With r2SCAN meta-GGA, we obtain for B$_2$BaGeO$_6$ [R-3] a pressure coefficient of the highest zone-center phonon frequency of 6.44 cm⁻¹ per GPa, a mode Grüneisen parameter of the highest-frequency zone-center phonon of 0.58, a pressure coefficient of the highest-frequency Raman-active mode of 6.55 cm⁻¹ per GPa, a lowest mode Grüneisen parameter among Γ-point phonons above 50 cm⁻¹ of -0.57, a bulk modulus under hydrostatic pressure of 111 GPa and a maximum phonon frequency ω$_{max}$ at the Gamma point (no NAC) of 1239 cm^-1.
Calculations on dolomite-type B$_2$BaO$_6$Sn with r2SCAN meta-GGA yield a pressure coefficient of the highest zone-center phonon frequency of 6.79 cm⁻¹ per GPa, a mode Grüneisen parameter of the highest-frequency zone-center phonon of 0.54, a pressure coefficient of the highest-frequency Raman-active mode of 6.99 cm⁻¹ per GPa, a lowest mode Grüneisen parameter among Γ-point phonons above 50 cm⁻¹ of -2.12, a bulk modulus under hydrostatic pressure of 98 GPa and a maximum phonon frequency ω$_{max}$ at the Gamma point (no NAC) of 1240 cm^-1.
Calculations on FeNbP [Pnma] with r2SCAN meta-GGA yield a pressure coefficient of the highest zone-center phonon frequency of 2.98 cm⁻¹ per GPa, a mode Grüneisen parameter of the highest-frequency zone-center phonon of 1.81, a pressure coefficient of the highest-frequency Raman mode of 2.98 cm⁻¹ per GPa, a lowest mode Grüneisen parameter among Γ-point phonons above 50 cm⁻¹ of 1.50 and a bulk modulus under hydrostatic pressure of 265 GPa.
With r2SCAN meta-GGA, we obtain for Sc2B2O5F2 [Cmmm] a pressure coefficient of the highest zone-center phonon frequency of 7.79 cm⁻¹ per GPa, a mode Grüneisen parameter of the highest-frequency zone-center phonon of 0.57, a pressure coefficient of the highest-frequency Raman-active mode of 7.79 cm⁻¹ per GPa, a lowest mode Grüneisen parameter among Γ-point phonons above 50 cm⁻¹ of -3.03, a bulk modulus under hydrostatic pressure of 109 GPa and a maximum phonon frequency ω$_{max}$ at the Gamma point (no NAC) of 1481 cm^-1.
Calculations on β-Y2Si2O7 [C2/m] with r2SCAN meta-GGA yield a pressure coefficient of the highest zone-center phonon frequency of 4.74 cm⁻¹ per GPa, a mode Grüneisen parameter of the highest-frequency zone-center phonon of 0.63, a pressure coefficient of the highest-frequency Raman-active mode of 6.92 cm⁻¹ per GPa, a lowest mode Grüneisen parameter among Γ-point phonons above 50 cm⁻¹ of -2.27, a bulk modulus under hydrostatic pressure of 145 GPa and a maximum phonon frequency ω$_{max}$ at the Gamma point (no NAC) of 1081 cm^-1.
With r2SCAN meta-GGA, we obtain for O$_5$Ta$_2$ [I4$_1$/amd] a pressure coefficient of the highest zone-center phonon frequency of 7.13 cm⁻¹ per GPa, a mode Grüneisen parameter of the highest-frequency zone-center phonon of 1.70, a pressure coefficient of the highest-frequency Raman mode of 7.13 cm⁻¹ per GPa, a lowest mode Grüneisen parameter among Γ-point phonons above 50 cm⁻¹ of -4.92, a bulk modulus under hydrostatic pressure of 238 GPa and a maximum phonon frequency ω$_{max}$ at the Gamma point (no NAC) of 997 cm^-1.
With r2SCAN meta-GGA, we obtain for LuPd$_2$Sb [Fm-3m] a pressure coefficient of the highest zone-center phonon frequency of 2.33 cm⁻¹ per GPa, a mode Grüneisen parameter of the highest-frequency zone-center phonon of 2.24, a pressure coefficient of the highest-frequency Raman mode of 2.64 cm⁻¹ per GPa, a lowest mode Grüneisen parameter among Γ-point phonons above 50 cm⁻¹ of 2.24, a bulk modulus under hydrostatic pressure of 122 GPa and a maximum phonon frequency ω$_{max}$ at the Gamma point (no NAC) of 127 cm^-1.
Calculations on β-Lu$_2$O$_7$Si$_2$ with DFT (PBEsol) yield a pressure coefficient of the highest zone-center phonon frequency of 5.03 cm⁻¹ per GPa, a mode Grüneisen parameter of the highest-frequency zone-center phonon of 0.70, a pressure coefficient of the highest-frequency Raman mode of 7.08 cm⁻¹ per GPa, a lowest mode Grüneisen parameter among Γ-point phonons above 50 cm⁻¹ of -2.39, a bulk modulus under hydrostatic pressure of 151 GPa and a maximum phonon frequency ω$_{max}$ at the Gamma point (no NAC) of 1079 cm^-1.
Calculations on Na$_3$NbO$_4$ [R3m] with r2SCAN meta-GGA yield a pressure coefficient of the highest zone-center phonon frequency of -1.22 cm⁻¹ per GPa, a mode Grüneisen parameter of the highest-frequency zone-center phonon of -0.05, a pressure coefficient of the highest-frequency Raman mode of -1.22 cm⁻¹ per GPa, a lowest mode Grüneisen parameter among Γ-point phonons above 50 cm⁻¹ of -0.05, a bulk modulus under hydrostatic pressure of 35 GPa and a maximum phonon frequency ω$_{max}$ at the Gamma point (no NAC) of 787 cm^-1.
Calculations on F$_3$LiMg [R3c] with r2SCAN meta-GGA yield a pressure coefficient of the highest zone-center phonon frequency of 9.91 cm⁻¹ per GPa, a mode Grüneisen parameter of the highest-frequency zone-center phonon of 1.70, a pressure coefficient of the highest-frequency Raman-active mode of 9.91 cm⁻¹ per GPa, a lowest mode Grüneisen parameter among Γ-point phonons above 50 cm⁻¹ of 0.42, a bulk modulus under hydrostatic pressure of 83 GPa and a maximum phonon frequency ω$_{max}$ at the Gamma point (no NAC) of 483 cm^-1.
Calculations on thortveitite (O$_7$Sc$_2$Si$_2$) with r2SCAN meta-GGA yield a pressure coefficient of the highest zone-center phonon frequency of 5.21 cm⁻¹ per GPa, a mode Grüneisen parameter of the highest-frequency zone-center phonon of 0.77, a pressure coefficient of the highest-frequency Raman-active mode of 5.76 cm⁻¹ per GPa, a lowest mode Grüneisen parameter among Γ-point phonons above 50 cm⁻¹ of -2.05, a bulk modulus under hydrostatic pressure of 171 GPa and a maximum phonon frequency ω$_{max}$ at the Gamma point (no NAC) of 1159 cm^-1.
With r2SCAN meta-GGA, we obtain for ClKO$_4$SZn [P4/n] a pressure coefficient of the highest zone-center phonon frequency of 3.05 cm⁻¹ per GPa, a mode Grüneisen parameter of the highest-frequency zone-center phonon of 0.07, a pressure coefficient of the highest-frequency Raman mode of 7.05 cm⁻¹ per GPa, a lowest mode Grüneisen parameter among Γ-point phonons above 50 cm⁻¹ of -0.39, a bulk modulus under hydrostatic pressure of 26 GPa and a maximum phonon frequency ω$_{max}$ at the Gamma point (no NAC) of 1177 cm^-1.
Calculations on LaNaO$_2$ [Fd-3m] with r2SCAN meta-GGA yield a pressure coefficient of the highest zone-center phonon frequency of 4.31 cm⁻¹ per GPa, a mode Grüneisen parameter of the highest-frequency zone-center phonon of 0.65, a pressure coefficient of the highest-frequency Raman mode of 4.31 cm⁻¹ per GPa, a lowest mode Grüneisen parameter among Γ-point phonons above 50 cm⁻¹ of 0.12, a bulk modulus under hydrostatic pressure of 71 GPa and a maximum phonon frequency ω$_{max}$ at the Gamma point (no NAC) of 468 cm^-1.
Calculations on LiN$_4$Zr$_3$ [I4/mmm] with r2SCAN meta-GGA yield a pressure coefficient of the highest zone-center phonon frequency of 1.94 cm⁻¹ per GPa, a mode Grüneisen parameter of the highest-frequency zone-center phonon of 0.81, a pressure coefficient of the highest-frequency Raman mode of 1.10 cm⁻¹ per GPa, a lowest mode Grüneisen parameter among Γ-point phonons above 50 cm⁻¹ of 0.48, a bulk modulus under hydrostatic pressure of 227 GPa and a maximum phonon frequency ω$_{max}$ at the Gamma point (no NAC) of 543 cm^-1.
With r2SCAN meta-GGA, we obtain for cubic perovskite BaO$_3$Zr a pressure coefficient of the highest zone-center phonon frequency of 7.58 cm⁻¹ per GPa, a mode Grüneisen parameter of the highest-frequency zone-center phonon of 2.50, a lowest mode Grüneisen parameter among Γ-point phonons above 50 cm⁻¹ of -0.78, a bulk modulus under hydrostatic pressure of 163 GPa and a maximum phonon frequency ω$_{max}$ at the Gamma point (no NAC) of 495 cm^-1. As measured, it has a highest zone-centre phonon of 516 cm⁻¹ (cubic perovskite, single crystal, infrared reflectivity with Kramers-Kronig analysis).
With r2SCAN meta-GGA, we obtain for LiPt2Al [I4/mmm] a pressure coefficient of the highest zone-center phonon frequency of 3.73 cm⁻¹ per GPa, a mode Grüneisen parameter of the highest-frequency zone-center phonon of 1.38, a pressure coefficient of the highest-frequency Raman mode of 1.93 cm⁻¹ per GPa, a lowest mode Grüneisen parameter among Γ-point phonons above 50 cm⁻¹ of 1.38, a bulk modulus under hydrostatic pressure of 169 GPa and a maximum phonon frequency ω$_{max}$ at the Gamma point (no NAC) of 458 cm^-1.
Calculations on BaBe$_4$N$_4$Sr [P4/m] with r2SCAN meta-GGA yield a pressure coefficient of the highest zone-center phonon frequency of 10.74 cm⁻¹ per GPa, a mode Grüneisen parameter of the highest-frequency zone-center phonon of 1.02, a pressure coefficient of the highest-frequency Raman mode of 10.74 cm⁻¹ per GPa, a lowest mode Grüneisen parameter among Γ-point phonons above 50 cm⁻¹ of -0.12, a bulk modulus under hydrostatic pressure of 97 GPa and a maximum phonon frequency ω$_{max}$ at the Gamma point (no NAC) of 1030 cm^-1.
With r2SCAN meta-GGA, we obtain for PTc [Pnma] a pressure coefficient of the highest zone-center phonon frequency of 2.60 cm⁻¹ per GPa, a mode Grüneisen parameter of the highest-frequency zone-center phonon of 1.39, a pressure coefficient of the highest-frequency Raman mode of 2.58 cm⁻¹ per GPa, a lowest mode Grüneisen parameter among Γ-point phonons above 50 cm⁻¹ of 1.30 and a bulk modulus under hydrostatic pressure of 231 GPa.
With r2SCAN meta-GGA, we obtain for B$_6$K [Pm-3m] a pressure coefficient of the highest zone-center phonon frequency of 12.17 cm⁻¹ per GPa, a mode Grüneisen parameter of the highest-frequency zone-center phonon of 1.39, a pressure coefficient of the highest-frequency Raman mode of 12.17 cm⁻¹ per GPa, a lowest mode Grüneisen parameter among Γ-point phonons above 50 cm⁻¹ of -0.11, a bulk modulus under hydrostatic pressure of 140 GPa and a maximum phonon frequency ω$_{max}$ at the Gamma point (no NAC) of 1224 cm^-1.
Calculations on Li3TlCl6 [C2/m] with r2SCAN+rVV10 yield a pressure coefficient of the highest zone-center phonon frequency of 9.19 cm⁻¹ per GPa, a mode Grüneisen parameter of the highest-frequency zone-center phonon of 0.64, a pressure coefficient of the highest-frequency Raman mode of 11.41 cm⁻¹ per GPa, a lowest mode Grüneisen parameter among Γ-point phonons above 50 cm⁻¹ of 0.17, a bulk modulus under hydrostatic pressure of 23 GPa and a maximum phonon frequency ω$_{max}$ at the Gamma point (no NAC) of 332 cm^-1.
Calculations on Li3Tl [Fm-3m] with r2SCAN meta-GGA yield a pressure coefficient of the highest zone-center phonon frequency of 14.93 cm⁻¹ per GPa, a mode Grüneisen parameter of the highest-frequency zone-center phonon of 1.07, a pressure coefficient of the highest-frequency Raman mode of 16.40 cm⁻¹ per GPa, a lowest mode Grüneisen parameter among Γ-point phonons above 50 cm⁻¹ of 1.07 and a bulk modulus under hydrostatic pressure of 25 GPa.
Calculations on CsNa2CuO2 [Pnnm] with r2SCAN meta-GGA yield a pressure coefficient of the highest zone-center phonon frequency of 8.71 cm⁻¹ per GPa, a mode Grüneisen parameter of the highest-frequency zone-center phonon of 0.49, a pressure coefficient of the highest-frequency Raman mode of 9.36 cm⁻¹ per GPa, a lowest mode Grüneisen parameter among Γ-point phonons above 50 cm⁻¹ of -0.57, a bulk modulus under hydrostatic pressure of 36 GPa and a maximum phonon frequency ω$_{max}$ at the Gamma point (no NAC) of 647 cm^-1.
Calculations on rhombohedral LaAlO3 [R-3c] with r2SCAN meta-GGA yield a pressure coefficient of the highest zone-center phonon frequency of 5.85 cm⁻¹ per GPa, a mode Grüneisen parameter of the highest-frequency zone-center phonon of 1.53, a pressure coefficient of the highest-frequency Raman mode of 2.01 cm⁻¹ per GPa, a lowest mode Grüneisen parameter among Γ-point phonons above 50 cm⁻¹ of -4.31, a bulk modulus under hydrostatic pressure of 201 GPa and a maximum phonon frequency ω$_{max}$ at the Gamma point (no NAC) of 767 cm^-1.
With r2SCAN meta-GGA, we obtain for NiSiTi [F-43m] a pressure coefficient of the highest zone-center phonon frequency of 3.47 cm⁻¹ per GPa, a mode Grüneisen parameter of the highest-frequency zone-center phonon of 1.73, a pressure coefficient of the highest-frequency Raman mode of 3.47 cm⁻¹ per GPa, a lowest mode Grüneisen parameter among Γ-point phonons above 50 cm⁻¹ of 1.68, a bulk modulus under hydrostatic pressure of 171 GPa and a maximum phonon frequency ω$_{max}$ at the Gamma point (no NAC) of 342 cm^-1.
With r2SCAN meta-GGA, we obtain for PdPt$_3$S$_4$ [Cmmm] a pressure coefficient of the highest zone-center phonon frequency of 4.69 cm⁻¹ per GPa, a mode Grüneisen parameter of the highest-frequency zone-center phonon of 1.29, a pressure coefficient of the highest-frequency Raman mode of 4.69 cm⁻¹ per GPa, a lowest mode Grüneisen parameter among Γ-point phonons above 50 cm⁻¹ of -0.21, a bulk modulus under hydrostatic pressure of 127 GPa and a maximum phonon frequency ω$_{max}$ at the Gamma point (no NAC) of 462 cm^-1.
Calculations on Th3P4-type La$_3$Te$_4$ with r2SCAN meta-GGA yield a pressure coefficient of the highest zone-center phonon frequency of 3.76 cm⁻¹ per GPa, a mode Grüneisen parameter of the highest-frequency zone-center phonon of 1.59, a pressure coefficient of the highest-frequency Raman mode of 3.76 cm⁻¹ per GPa, a lowest mode Grüneisen parameter among Γ-point phonons above 50 cm⁻¹ of 0.72, a bulk modulus under hydrostatic pressure of 53 GPa and a maximum phonon frequency ω$_{max}$ at the Gamma point (no NAC) of 124 cm^-1.
Calculations on B$_2$BaO$_6$Zr [R-3] with r2SCAN meta-GGA yield a pressure coefficient of the highest zone-center phonon frequency of 7.17 cm⁻¹ per GPa, a mode Grüneisen parameter of the highest-frequency zone-center phonon of 0.48, a pressure coefficient of the highest-frequency Raman mode of 7.17 cm⁻¹ per GPa, a lowest mode Grüneisen parameter among Γ-point phonons above 50 cm⁻¹ of -2.27, a bulk modulus under hydrostatic pressure of 84 GPa and a maximum phonon frequency ω$_{max}$ at the Gamma point (no NAC) of 1254 cm^-1.